Computed values

Crystal & Space group & System & Method & Volume [Å³ per atom] & expt. \\
\hline
orthorhombic Ba$_3$S & Cmme & - & PBEsol & 42 & - \\
cubic MnNi$_7$ & Fm$\bar{3}$m & under an applied pressure of 8 GPa & MEAM (force field) & 11 & - \\
YTaGe & P4/nmm & - & AM05 & 21 & - \\
triclinic C$_{12}$H$_{12}$F$_4$CuN$_2$ & P$\bar{1}$ & - & HSE06+D3(BJ) & 9 & - \\
OsHBr2Cl4 & C2/m & - & rev-vdW-DF2 & 24 & - \\
orthorhombic Nb$_3$Mo$_2$Ru & Cmmm & - & MACE-MPA-0 (machine-learned potential) & 17 & - \\
alpha-MoB2 & P6/mmm & +0.5% uniaxial strain along [1-100] & r2SCAN & 9 & unstrained MoB2 (P6/mmm): volume 8.27 Å³/atom (diffraction) \\
C12H10AgN12 & P-1 & - & r2SCAN+D3(BJ) & 11 & - \\